According to LAK, hexagonal Au2Ba (space group P6/mmm) has a mean atomic volume of 30.7 Å³ per atom. In experiments on it, the volume is 27.44 Å³/atom (diffraction). According to PBEsol, Cu7Pd2 (space group P-31m) has a mean atomic volume of 12.1 Å³ per atom. At the SevenNet-0 (machine-learned potential) level, rhombohedral Ge2N8SiTi3 (space group R3m) shows a mean atomic volume of 10.3 Å³ per atom. According to PBEsol, rhombohedral ordered Hg0.4Cd0.6Te (space group R3m) has a mean atomic volume of 34.4 Å³ per atom. At the r2SCAN level, FeCo6Ga3 (space group P21/m) shows a mean atomic volume of 11.6 Å³ per atom. According to PBEsol, rhombohedral Ru4Sc3V (space group R-3m) (+0.75% biaxial strain parallel to (0001)) has a mean atomic volume of 15.2 Å³ per atom. At the MACE-MPA-0 (machine-learned potential) level, orthorhombic Al5Y4Zn (space group Amm2) (uniaxial [100] strain of -0.5%) shows a mean atomic volume of 22.0 Å³ per atom. At the PBEsol level, tetragonal O3RuSr (space group I4/mcm) (-1.2% biaxial strain parallel to (100)) (remark: doubtful) shows a mean atomic volume of 11.8 Å³ per atom. Experimentally, unstrained O3RuSr (Pnma) has a volume of 12.08 Å³/atom (diffraction). According to PBEsol, Au3Al (space group I4/mcm) has a mean atomic volume of 16.5 Å³ per atom. At the PET-OMAD-S (machine-learned potential) level, Au12Zn3Cu (space group Im-3m) shows a mean atomic volume of 16.0 Å³ per atom. At the r2SCAN level, monoclinic Ag2PdSn (space group P2_1/m) shows a mean atomic volume of 17.8 Å³ per atom. At the PBEsol level, RuZr5N5 (space group C2/m) (+3% uniaxial strain along [100]) shows a mean atomic volume of 12.6 Å³ per atom. At the PBEsol level, Co2CuAl4 (space group R-3m) shows a mean atomic volume of 12.9 Å³ per atom. At the PBEsol level, orthorhombic In2La (space group Cmmm) shows a mean atomic volume of 27.1 Å³ per atom. At the PBEsol level, monoclinic Ag2Co3Cu2 (space group C2/m) shows a mean atomic volume of 12.6 Å³ per atom. According to HSE06, rhombohedral H12MgO9Te (space group R3) has a mean atomic volume of 9.1 Å³ per atom.